Simulation summary

With GGA-PBEsol, we obtain for InGa7Sb8 (R3m) a Voigt–Reuss–Hill shear modulus of 28.25 GPa, an E_Hill of 71.29 GPa, an elastic tensor component C11 of 90.86 GPa, an elastic tensor component C12 of 30.88 GPa, an elastic tensor component C13 of 26.69 GPa and an elastic tensor component C33 of 98.34 GPa.
With GGA-PBEsol, we obtain for ScTiB4 (scandium titanium boride) (P6/mmm) (superlattice period 1 + 1) a mean atomic volume of 9.1 Å^3/atom.
With r²SCAN, we obtain for Cs2PbZn2S4 (cesium lead zinc sulfide) (C2/m) a static dielectric constant of 17.1.
With optB88-vdW, we obtain for Zr2SSeTe2 (P3m1) (+0.8% uniaxial strain along [11-20]) a mean atomic volume of 27.9 Å^3/atom.
With r²SCAN, we obtain for Cu (Fm-3m) (+1% biaxial strain in the (110) plane) a theoretical electronic band gap of 0.00 eV. In experiments on unstrained Cu (Fm-3m), the band gap is 0 eV (a metal, no gap).
Calculations on FePtAl2 intermetallic (P4/mmm) with HSE (remark: without LO-TO splitting) yield a top zone-centre optical mode of 475 1/cm.
Calculations on Cu4Sn intermetallic (I4/m) (-0.8% (001) biaxial strain) with HSE yield a mean atomic volume of 13.8 Å^3/atom.
With GGA-PBEsol, we obtain for As3 B3 Ga1 Sb1 (P3m1) (remark: without LO-TO splitting) a top zone-centre optical mode of 655 1/cm.
With r²SCAN, we obtain for CaPbHf2O6 (Imm2) (+3% biaxial strain in the (100) plane, other dimensions held) an average in-plane normal stress (+ tensile, − compressive) of 10.70 GPa.
Calculations on ScAu2Sn intermetallic (I4/mmm) with HSE yield a theoretical electronic band gap of 0.00 eV.
With r²SCAN+rVV10+SOC, we obtain for C7 Si4 Zr3 (R3m) a theoretical electronic band gap of 0.94 eV.
Calculations on Ag2 Bi2 K1 Na2 Rb1 (Pm) with r²SCAN yield an electron effective mass of 0.18 mₑ.
With optB88-vdW, we obtain for Ge4 S1 Se2 Te1 (R3m) (remark: doubtful: it includes the strain energy of another functional's geometry) a formation energy of -0.27 eV per atom.
With TASK, we obtain for Ca2ZrSnN4 (P2/m) a theoretical minimum vertical band gap of 2.123 eV.
With r²SCAN, we obtain for SrGa4O7 (strontium gallium oxide) (C2/c) a theoretical minimum vertical band gap of 3.212 eV.
Calculations on Li2BaMg2Ge2 (lithium barium magnesium germanide) (R-3m) with GGA-PBEsol yield a formation energy of -0.46 eV per atom.
With r²SCAN+D3(BJ), we obtain for Cu4 K2 Na2 Se1 Te3 (Cm) a theoretical electronic band gap of 0.71 eV.
Calculations on Rb3CuI2 (rubidium copper iodide) (Immm) with LAK (remark: doubtful) yield an electron effective mass of 0.75 mₑ.
Calculations on Fe5S4 (iron sulfide) (I4/m) with SOGGA yield a DOS within ~0.4 eV of EF of 0.888 states/eV per atom, a spin polarization P close to the Fermi level of 8.75 % and a highest spin moment of any atom of 0.898 μB.
With DFT-LDA, we obtain for VPdAl2 (P4/mmm) a mean atomic volume of 13.7 Å^3/atom.
Calculations on Y3Mg2In intermetallic (P4/mmm) (keeping the Y3Ag2In lattice) with r²SCAN yield an average nearest-neighbor distance ⟨dNN⟩ of 3.176 Å and an average distance from the Mg site to its 8 nearest neighbors of 3.178 Å.
With r²SCAN, we obtain for As1 Mg1 Te1 (Pmn21) a mean atomic volume of 25.8 Å^3/atom.
With HSE, we obtain for BaAg2TiF8 (P2/m) (+1.5% biaxial strain in the (100) plane) a theoretical electronic band gap of 3.92 eV.
With r²SCAN+D3(BJ)-ATM, we obtain for GaSbSSe3 (P1) (remark: doubtful: it includes the strain energy of another functional's geometry) a formation energy of -0.35 eV per atom.
Calculations on SrMgAl4 intermetallic (P6/mmm) (uniaxial ε_[11-20] = +2%, ε⊥ = 0) with r²SCAN (remark: doubtful: the k-mesh, or the interpolation on it, may be too coarse) yield an E_strained − E_unstrained of 2.028 meV per atom and a σ (uniaxial, tension positive) of 1.394 GPa.
Calculations on Cu2ZnSnS4 (I-4) (+1.2% biaxial strain in the (001) plane) with PBEsol+D3(BJ) yield a mean atomic volume of 19.1 Å^3/atom. When unstrained Cu2ZnSnS4 (I-4) is measured, the volume is 20.02 Å³/atom (293 K, diffraction).
Calculations on Cs2PtF6 (Fm-3m) with r²SCAN yield a formation energy of -2.40 eV per atom.
Calculations on Sc2CdO4 (scandium cadmium oxide) (R3m) (keeping the Sc2ZnO4 lattice) with r²SCAN yield a lowest zone-center optical phonon frequency (negative if imaginary) of 35.86 1/cm, a mean electronic dielectric constant ε∞ of 4.317, a n_avg (long-wavelength limit, mean over directions) of 2.078 and a birefringence (ne − no) of 0.005.
With r²SCAN, we obtain for Zn4InGaO7 (P63/mmc) (+3% uniaxial strain along [1-100], other dimensions held) an E_strained − E_unstrained of 7.641 meV per atom and a σ (uniaxial, tension positive) of 6.814 GPa.
With mBEEF, we obtain for Ba2MgO3 (barium magnesium oxide) (Immm) (remark: doubtful) a directional harmonic mean hole mass ⟨1/mh*⟩⁻¹ of 1.620 mₑ.
Calculations on epsilon-Fe (+1.5% shear deformation between [0001] and [1-100]) with vdW-DF2 (remark: without LO-TO splitting) yield a top zone-centre optical mode of 299 1/cm.
With PET-MAD-S 1.6 (machine-learned potential), we obtain for Al1 As2 B2 P1 (Imm2) (external pressure of 10 GPa) a mean κ_lat (T = 300 K) of 124.7 W/(m K) and an average lattice thermal conductivity of the isotopically pure crystal at 300 K of 125.7 W/(m K).